* InGaPAs (P-4m2): DFT-LDA mean atomic volume 23.5 Å³ per atom
* Ag2Se (silver(I) selenide) (Fm-3m, No. 225), (001) biaxial strain, ε = +1.2%: PBE+D3(BJ) mean atomic volume 21.1 Å³ per atom [experiment: unstrained Ag2Se (P212121): volume = 19.86 Å³/atom (290 K, diffraction)]
* W2Al (P42/mnm, No. 136), (110) biaxial strain, ε = +0.5%: PET-OMat-S (machine-learned potential) mean atomic volume 15.6 Å³ per atom
* NbMoCN (P3m1, No. 156): GGA-PBE mean atomic volume 10.9 Å³ per atom
* Zn6S5Te (Cm, No. 8), -2% [100] uniaxial strain: PET-OMAD-S (machine-learned potential) mean atomic volume 20.4 Å³ per atom
* Ge3Si3N8 (Pm), -0.75% uniaxial strain along [100]: GGA-PBEsol mean atomic volume 11.4 Å³ per atom
* In2BiBr (Imm2, No. 44), (001) biaxial strain, ε = +2.25%: PET-OMat-S (machine-learned potential) (remark: doubtful: it relaxed to a cell whose proportions differ from the given one's by over 8%) mean atomic volume 33.2 Å³ per atom
* In2Ga3AlN6 (Cm, No. 8): MACE-MPA-0+D3(BJ) (machine-learned potential) mean atomic volume 12.5 Å³ per atom
* In3Ga2AlAs6 (P3m1, No. 156): PET-MAD-S 1.6 (machine-learned potential) mean atomic volume 25.6 Å³ per atom
* cubic perovskite LAO, (111) biaxial strain, ε = -2%: GGA-PBE mean atomic volume 10.8 Å³ per atom [experiment: unstrained LaAlO3 (Pm-3m): volume = 11.11 Å³/atom (diffraction)]
* ordered Ba0.5Ca0.5ZrO3 (P4/mmm, No. 123), 6 GPa: rigid-ion Morse (force field) mean atomic volume 14.0 Å³ per atom
* ScGaN2 (P4/mmm), +0.5% biaxial strain in the (100) plane: PET-OMAD-S (machine-learned potential) mean atomic volume 10.5 Å³ per atom
* SnO2 (stannic oxide) (Cc, No. 9): GGA-PBE mean atomic volume 23.0 Å³ per atom [experiment: SnO2 (P42/mnm): volume = 11.92 Å³/atom (diffraction)]
* NbVW2 (P2/m, No. 10), -1.2% [010] uniaxial strain: GGA-PBE mean atomic volume 15.8 Å³ per atom
* W2MoSi6 (C222, No. 21), (001) biaxial strain, ε = +1.5%: MACE-MPA-0 (machine-learned potential) mean atomic volume 13.7 Å³ per atom
* AuGaTe2 (P3m1, No. 156): PET-MAD-S 1.6 (machine-learned potential) mean atomic volume 30.9 Å³ per atom
* Hg3S2Se (I-4m2, No. 119): Stillinger-Weber (force field) mean atomic volume 26.1 Å³ per atom
* NaInO2 (R-3m): GGA-PBEsol mean atomic volume 12.4 Å³ per atom
* SiS2 (P6222): PET-OMAD-S+D3(BJ) (machine-learned potential) mean atomic volume 25.2 Å³ per atom [experiment: SiS2 (I-42d): volume = 21.34 Å³/atom (diffraction)]
* ZnI2O6 (P21, No. 4), (001) biaxial strain, ε = -1.5%: GGA-PBEsol mean atomic volume 14.0 Å³ per atom
* ordered KLi4Ta0.5Nb0.5O5 (P1, No. 1), (010) biaxial strain, ε = +0.8%: SevenNet-0 (machine-learned potential) mean atomic volume 11.5 Å³ per atom
* FeSe (iron(II) selenide) (P63/mmc, No. 194), magnetic ordering: ferromagnetic: GGA-PBEsol mean atomic volume 14.6 Å³ per atom [experiment: FeSe (P63/mmc): volume = 17.02 Å³/atom (diffraction)]
* ZnTe (zinc telluride) (F-43m, No. 216), (001) biaxial strain, ε = +3.6%: GGA-PBE mean atomic volume 30.4 Å³ per atom [experiment: unstrained ZnTe (F-43m): volume = 28.08 Å³/atom (diffraction)]
* SnSiNSb (P3m1, No. 156): DFT-LDA mean atomic volume 24.1 Å³ per atom
* CdHgPCl (Pmm2), +2.4% biaxial strain in the (010) plane: GGA-PBE mean atomic volume 30.8 Å³ per atom
* ordered GeS0.125Se0.875 (Cm, No. 8), (001) biaxial strain, ε = +2.4%: rev-vdW-DF2 mean atomic volume 24.0 Å³ per atom
* Ba3B2N4 (barium nitridoborate) (P212121, No. 19): GGA-PBEsol mean atomic volume 18.7 Å³ per atom [experiment: volume = 19.25 Å³/atom (diffraction)]
* Sc3NiC4 (Immm, No. 71): r²SCAN mean atomic volume 11.1 Å³ per atom
* Al2TaNbN4O2 (P1), -1.6% uniaxial strain along [100]: GGA-PBE mean atomic volume 16.4 Å³ per atom
* Ta2RuNiSi2 (R-3m, No. 166): GGA-PBEsol mean atomic volume 16.2 Å³ per atom
* ZrO2 (zirconium dioxide) (P42/nmc, No. 137), (001) biaxial strain, ε = -1.5%: r2SCAN+SOC mean atomic volume 11.0 Å³ per atom [experiment: unstrained ZrO2 (P42/nmc): volume = 11.13 Å³/atom (diffraction)]
* MgZnO2 (Pmc21): DFT-LDA mean atomic volume 11.6 Å³ per atom